CrAs2O7 (P-1, triclinic)
functional: r2SCAN
magnetic moment: 0.20 μ_B/atom

YCrB4 (Cmmm)
functional: PBE
max. atomic moment: 0.95 Bohr magnetons
net magnetization: 0.00 T
magnitude of the spin polarization at the Fermi level: 0.0 %
energy gain of the FM state over the most stable alternative spin configuration: -45.5 meV per magnetic atom

Ba2Mn2Sb2O (P6_3/mmc, hexagonal)
functional: r2SCAN
cell volume per atom: 27.6 Å^3/atom
expt.: volume 27.50 Å³/atom (diffraction)

LiFePt2 (P4/mmm, tetragonal)
functional: r2SCAN
ΔEf: -0.50 eV atom⁻¹

Ca3Zn6Ga2N8 (P3m1, trigonal)
functional: r2SCAN
magnetic moment: 0.00 μ_B/atom

CrVO(PO4) (C2/c, monoclinic)
functional: r2SCAN+U
ΔEf: -2.46 eV atom⁻¹

molybdenum pentachloride (Pnna, orthorhombic)
functional: r2SCAN+U+rVV10
max. atomic moment: 0.78 Bohr magnetons
net magnetization: 0.00 T
energy gain of the FM state over the most stable alternative spin configuration: -2 meV per magnetic atom

ZnMn2Cl6 (Pnnm, orthorhombic)
functional: r2SCAN+U+rVV10
largest altermagnetic splitting between spin-up and spin-down bands: 0.41 eV
mean altermagnetic band splitting: 0.071 eV
stabilization energy of the best altermagnetic state over the best non-altermagnetic state: 0.2 meV per magnetic atom